Calculated properties

Task: estimate the SCAN result for MoTi (#65) (+0.5% biaxial strain in the (001) plane).
Answer: density of states within about 0.2 eV of the Fermi level 1.123 states/eV per atom and mean Fermi velocity 4.582 10⁵ m/s

Task: estimate the DFT-PBE result for AgAl (R-3m).
Answer: volume 16.9 Å³ per atom

Task: estimate the DFT-PBE result for FeAsS (P21/c) (-1.5% biaxial strain in the (100) plane) (remark: doubtful).
Answer: mean electron effective mass 2.36 electron masses

Q: What does DFT (LDA) give for In2GeSiO7 (Cm) (-2% biaxial strain in the (001) plane)?
A: The calculated smallest direct gap is 2.646 eV.

Task: estimate the GFN1-xTB (tight binding) result for Al3P2As (#119) (on the lattice of Ga3P2As).
Answer: elastic constant C44 38.94 GPa, Poisson's ratio (Hill average) 0.239, longitudinal speed of sound in a polycrystal 5.889 km/s, transverse speed of sound in a polycrystal 3.448 km/s and elastic Debye temperature 400.6 K

Task: estimate the SevenNet-l3i5 (machine-learned potential) result for CuAg2Co (#40) (+1% uniaxial strain along [010]).
Answer: volume 14.9 Å³ per atom

Task: estimate the DFT (r2SCAN) result for Al3N2P (#156).
Answer: formation energy -1.03 eV per atom

Q: What does DFT-PBEsol give for Si2N2O (#36) (+2% biaxial strain in the (001) plane)?
A: The lattice constant a is 9.109 Å, the lattice constant b is 5.631 Å, the lattice constant c is 4.834 Å, the density is 2.683 g/cm³, the mean distance to the nearest neighbour is 1.681 Å and the shortest distance from Si to its first shell of neighbours is 1.647 Å.
In experiments on Si2N2O (Cmc21), a = 8.872, b = 5.492, c = 4.849 Å (diffraction, on the paper's own axes). In experiments on unstrained Si2N2O (orthorhombic, Cmc21), the density is 2.81 g/cm³ (theoretical (full) density).

Task: estimate the MACE-MPA-0 (machine-learned potential) result for GeZr3O8 (#38).
Answer: lowest optical phonon at the zone centre (negative if imaginary) -40.43 cm⁻¹

Task: estimate the PBE+D3(BJ) result for IrTe2 (P-3m1) (+3% biaxial strain in the (0001) plane, other dimensions held).
Answer: density of states within about 0.2 eV of the Fermi level 0.628 states/eV per atom, mean Fermi velocity 5.325 10⁵ m/s, energy relative to the unstrained cell 25.73 meV/atom and mean in-plane stress, positive in tension 5.343 GPa

Q: What does DFT-PBEsol give for CaPd2Ge2 (I4/mmm)?
A: The volume is 18.4 Å³ per atom.

Task: estimate the DFT-PBE result for Zn2SnO4 (Pbam) (remark: doubtful).
Answer: hole mass (harmonic mean over directions) 2.579 m_e

Q: What does DFT-PBE give for ordered Cd0.5Zn0.5Se (#31) (on the lattice of CdZnS2)?
A: The calculated smallest direct gap is 1.105 eV.
As measured, unstrained Cd0.5Zn0.5Se (alloy, F-43m) has a band gap of 2.1 eV (experimental value quoted from Adachi's 2009 compilation).

Q: What does HSE06+D3(BJ) give for HgSiNP (#156) (-0.75% uniaxial strain along [11-20])?
A: The calculated band gap is 0.86 eV.

Q: What does PBEsol+D3(BJ) give for zinc blende GaAs (#216) (+1.5% biaxial strain in the (110) plane)?
A: The energy relative to the unstrained cell is 4.454 meV/atom and the mean in-plane stress, positive in tension is 2.273 GPa.

Q: What does EAM (force field) give for NiPtCo6 (#187)?
A: The volume is 11.4 Å³ per atom.

Q: What does DFT-PBEsol give for ordered NbAs0.25P0.75 (#5) (+3% uniaxial strain along [010], other dimensions held)?
A: The mean distance to the nearest neighbour is 2.548 Å, the shortest distance from Nb to its first shell of neighbours is 2.538 Å and the longest distance from Nb to its first shell of neighbours is 2.601 Å.

Q: What does optB88-vdW give for PdK2Cl4 (#123) (remark: doubtful)?
A: The hole mass (harmonic mean over directions) is 2.709 m_e.

Q: What does optB86b-vdW give for ZnCa2O3 (#187)?
A: The mean electron effective mass is 0.34 electron masses.

Task: estimate the DFT (LDA) result for ordered InSe0.25S0.75 (#164) (+2% biaxial strain in the (0001) plane, other dimensions held).
Answer: calculated smallest direct gap 0.258 eV

Q: What does DFT-PBE give for AlB3N4 (#115)?
A: The calculated smallest direct gap is 3.458 eV.

Task: estimate the SevenNet-0 (machine-learned potential) result for Mn2PtFe (#216).
Answer: formation energy -0.09 eV per atom

Task: estimate the DFT-PBEsol result for BaBe3O4 (P-62c).
Answer: calculated band gap 4.22 eV

Q: What does PW91 give for Sn4PbSe5 (#139) (remark: doubtful: it includes the strain energy of another functional's geometry)?
A: The formation energy is -0.46 eV per atom.

Task: estimate the WC result for Ge2Bi2STe4 (#8) (remark: doubtful: it includes the strain energy of another functional's geometry).
Answer: formation energy -0.09 eV per atom

Q: What does DFT-PBE give for orthorhombic Mo2C (+3% uniaxial strain along [100])?
A: The longest distance from Mo to its first shell of neighbours is 2.126 Å and the mean transverse strain is -0.972 %.

Task: estimate the PET-OMat-S (machine-learned potential) result for Au3Ag2Sn (C2/m) (remark: without LO-TO splitting).
Answer: highest zone-center phonon frequency 143 cm⁻¹

Task: estimate the revTPSS result for PdCoFe2 (#99) (on the lattice of Fe2CoNi).
Answer: net magnetic moment 1.89 μB per atom

Q: What does DFT-PBEsol give for NiCoMo2Si2 (#166) (+2% biaxial strain in the (0001) plane)?
A: The density of states within about 0.2 eV of the Fermi level is 0.598 states/eV per atom, the energy relative to the unstrained cell is 9.393 meV/atom and the mean in-plane stress, positive in tension is 5.717 GPa.

Task: estimate the DFT-PBE result for Al5InN6 (#146) (on the lattice of GaAl5N6).
Answer: calculated smallest direct gap 3.182 eV

Q: What does DFT-PBEsol give for VTi3O6 (#6) (+2% uniaxial strain along [010])?
A: The density of states within about 0.2 eV of the Fermi level is 0.448 states/eV per atom, the spin polarisation near the Fermi level is -4.31 %, the largest spin moment on one atom is 0.222 μB, the energy relative to the unstrained cell is 3.496 meV/atom and the uniaxial stress, positive in tension is 5.449 GPa.

Q: What does DFT (LDA) give for GaBN2 (#156) (-0.8% biaxial strain in the (0001) plane)?
A: The calculated smallest direct gap is 2.944 eV.